Computed values

HSE12 gives rhombohedral Nb2Co3Cu (No. 166) a volume of 12.6 Å³/atom. PBEsol gives tetragonal Mg8Ag6AlSn (No. 139) a volume of 18.6 Å³/atom. LDA predicts that monoclinic W3Se3S2Te (No. 8) has a volume of 19.4 Å³/atom. r2SCAN predicts that triclinic Cd2SnGeAs2Sb2 (No. 1) has a volume of 29.9 Å³/atom. PBEsol predicts that Au5Ag4Sb (P3m1) has a volume of 19.8 Å³/atom. PBEsol gives tetragonal Pt3AuPd2Cu6 (No. 107) a volume of 13.3 Å³/atom. rVV10 predicts that TiVS2Se2 (P-3m1) has a volume of 20.1 Å³/atom. PBEsol gives tetragonal ErPS4 (No. 141) a volume of 22.7 Å³/atom. In the lab, ErPS4 (I41/acd) shows a volume of 22.22 Å³/atom (diffraction). PBEsol+D3(BJ) predicts that monoclinic C6H5N3OS (No. 4) has a volume of 9.7 Å³/atom. In experiments on C6H5N3OS (P21), the volume is 10.86 Å³/atom (diffraction). r2SCAN predicts that rutile-type tantalum dioxide ((110) biaxial strain, ε = -2.4%) has a volume of 11.3 Å³/atom. Experimentally, unstrained TaO2 (I41/a) has a volume of 11.31 Å³/atom (diffraction). r2SCAN gives orthorhombic Hf4Zr2CoBi2 (No. 38) a volume of 21.5 Å³/atom. r2SCAN gives triclinic Tl2GeSe3 (No. 2) ((001) biaxial strain, ε = -1.5%) a volume of 29.8 Å³/atom. rev-vdW-DF2 predicts that monoclinic Sc4Sb2Se9 (No. 8) has a volume of 25.0 Å³/atom. r2SCAN predicts that orthorhombic La2PtCuAl4 (No. 38) has a volume of 21.0 Å³/atom. WC predicts that wurtzite indium(III) arsenide has a volume of 28.3 Å³/atom. Experimentally, InAs (F-43m) has a volume of 27.79 Å³/atom (diffraction). PBEsol predicts that rhombohedral Ti3VWN5 (No. 160) has a volume of 9.2 Å³/atom. BEEF-vdW predicts that tetragonal BaSrMg2Si2 (No. 99) (-1.2% [100] uniaxial strain) has a volume of 27.0 Å³/atom. SCAN+rVV10 predicts that KVN2 (Fd-3m) has a volume of 17.2 Å³/atom. PBEsol predicts that tetragonal CdHg3Te4 (No. 121) ((100) biaxial strain, ε = +1%) has a volume of 34.6 Å³/atom. r²SCAN+SOC gives tetragonal TaTiWMo5 (No. 107) a volume of 15.9 Å³/atom. PBEsol gives tetragonal LaGaOSe2 (No. 129) a volume of 20.8 Å³/atom. PET-OMAD-S (machine-learned potential) gives MoSi2-type Ti2Pd a volume of 15.5 Å³/atom. In the lab, Ti2Pd (I4/mmm) shows a volume of 16.00 Å³/atom (diffraction). MACE-MPA-0 (machine-learned potential) predicts that orthorhombic HfPt6Al (No. 38) has a volume of 15.7 Å³/atom. rev-vdW-DF2 predicts that rhombohedral Sb4SSe3Te2 (No. 160) ((0001) biaxial strain, ε = -1%) has a volume of 28.0 Å³/atom.